| Compound | Symmetry | System | Functional | Theoretical band gap E$_{g}$ [eV] | experimental value |
|---|---|---|---|---|---|
| Co$_{8}$Nb$_{3}$Ti | P$\bar{4}$m2 | - | DFT-r2SCAN | 0.0 | - |
| Hf$_{2}$W$_{2}$Se$_{7}$Te | P3m1 | lattice fixed to that of W$_{2}$Re$_{2}$Se$_{7}$Te | PBE+D3(BJ) | 0.0 | - |
| ordered W$_{0.5}$Mo$_{0.5}$S$_{2}$ | P$\bar{6}$m2 | +2% [11$\bar{2}$0] uniaxial strain | DFT (LDA) | 0.7 | unstrained W0.5Mo0.5S2 (alloy, P63/mmc): band gap 1.4 eV (photoluminescence at ambient conditions) |
| HfZrO4 | Pc | -0.8% biaxial strain in the (001) plane | SCAN | 4.5 | - |